InPb4Te5 [I4/mmm, no. 139], (100) facet, 6.8 Å film by r2SCAN+SOC -> E_vac − E_F 4.72 eV
TaSTe [F-43m, no. 216], (001) facet, 16.0 Å film by DFT (LDA) -> E_vac − E_F 4.84 eV
rock-salt TaC [Fm-3m, no. 225], (001) facet, 6.7 Å film by DFT-PBEsol -> E_vac − E_F 3.59 eV [observed: work function = 4.3 eV ((001) face, experiment quoted from Aizawa)]
Zr2PdZn [P4/mmm, no. 123], (110) facet, 9.5 Å film by DFT-PBEsol -> E_vac − E_F 4.30 eV
NbCoPb [F-43m, no. 216], (110) facet, 6.3 Å film by DFT (LDA) -> E_vac − E_F 4.55 eV
Nb3Mo4 [C2/m, no. 12], (110) facet, 4.4 Å film by DFT-PBEsol -> E_vac − E_F 4.35 eV
HfTi2N3 [I4/mmm, no. 139], (110) facet, 8.7 Å film by DFT-r2SCAN -> E_vac − E_F 2.31 eV
TaMoSe4 [Cm, no. 8], 2D sheet, 2 layers by DFT (LDA) -> E_vac − E_F 5.70 eV
TiSi, (100) film, about 10 Å thick, with Al for the outermost Si by DFT-PBEsol -> E_vac − E_F 3.41 eV
L12 MnPt3 [Pm-3m], (111) surface, 9.1 Å film by DFT-PBEsol -> E_vac − E_F 5.25 eV
MnP-type PdSn, (010) facet, 4.0 Å film by DFT-PBE -> E_vac − E_F 4.55 eV
B33 ZrNi [Cmcm], (001) surface, 12.2 Å film by DFT-PBEsol -> E_vac − E_F 3.33 eV
BaSrGa3Al [P3m1, no. 156], (11-20) facet, 4.4 Å film by DFT-PBEsol -> E_vac − E_F 2.97 eV
C [Fmmm, no. 69], 2D sheet, 3 layers by DFT (LDA) -> E_vac − E_F 4.53 eV [observed: C (P63/mmc): work function = 4.8 eV (film, 7 layers, Kelvin probe force microscopy in ultra-high vacuum)]
pyrite CuS2, (001) facet, 8.6 Å film by r2SCAN+rVV10 -> E_vac − E_F 5.32 eV
bcc In, (110) facet, 21.5 Å film by DFT-PBEsol -> E_vac − E_F 3.90 eV [observed: In (I4/mmm): work function = 4.12 eV]